DFT results

* Cu3Co2Ni (P4/mmm): EAM (force field) bulk modulus K 146 GPa
* Nb3V3SnGe (Pmm2): PW91 N(E) within ~0.2 eV of EF 1.358 states/eV per atom
* Al2PbCeO6 (R32), -2.4% biaxial strain in the (0001) plane: hybrid DFT (HSE06) calculated energy gap 1.20 eV
* B1 sodium fluoride, +2% uniaxial strain along [110], other dimensions held: DFT (PBE) total energy per atom referenced to zero strain 1.001 meV per atom, uniaxial stress (+ tensile, − compressive) 1.591 GPa
* copper iron tin sulfide (Cu2FeSnS4) (Fmm2), -1.5% biaxial strain in the (001) plane: DFT (PBE) maximum spin magnetic moment on a single atom 3.076 μB, total energy per atom referenced to zero strain 2.561 meV per atom, ⟨σ∥⟩ (tension positive) -1.290 GPa
* Ba2TiSnO6 (Pmm2), +1.5% biaxial strain in the (001) plane: DFT (PBE) average volume per atom 14.2 Å^3/atom
* FeW (Cmmm): DFT (PBEsol) lattice parameter along the a axis 3.131 Å, cell length b 4.183 Å, cell length c 4.080 Å, D_calc 14.90 g cm⁻³, average distance from each atom to its closest neighbor 2.571 Å, minimum first-shell distance around Fe 2.571 Å
* W4Mo3N7 (P-6m2), P-6m2 order with 21% unlike pairs: DFT (PBEsol) N(E) within ~0.4 eV of EF 0.535 states/eV per atom
* ReSnS4 (P3m1): r2SCAN+rVV10 total magnetic moment per atom 0.15 μB/atom
* NiPtFe6 (P4/mmm), +1% biaxial strain in the (001) plane: DFT (PBEsol) N(E) within ~0.2 eV of EF 0.993 states/eV per atom, spin polarization P close to the Fermi level -61.17 %, maximum spin magnetic moment on a single atom 2.691 μB
* PbSn2SSe2 (P3m1): DFT (PBEsol) modulus of rigidity (Hill average) 31.96 GPa, Young's modulus (Voigt–Reuss–Hill average) 80.70 GPa, elastic modulus C11 97.28 GPa, elastic modulus C12 28.92 GPa, elastic modulus C13 43.93 GPa, elastic modulus C33 81.49 GPa
* PbO, sheet, +1.5% biaxial strain in its plane: PBE0 VBM depth below vacuum 5.42 eV
* AlGaIn2N4 (I-4), +1.5% biaxial strain in the (001) plane: SevenNet-0+D3(BJ) (machine-learned potential) total energy per atom referenced to zero strain 3.174 meV per atom, ⟨σ∥⟩ (tension positive) 2.557 GPa
* RuCo2PtSi8 (R3m): DFT (PBE) formation energy per atom -0.41 eV/atom
* VRuSi (F-43m): PBE+SOC calculated energy gap 0.00 eV
* delta1-molybdenum mononitride: LAK average volume per atom 10.4 Å^3/atom; vs observed: MoN (P63mc): volume = 10.01 Å³/atom (diffraction)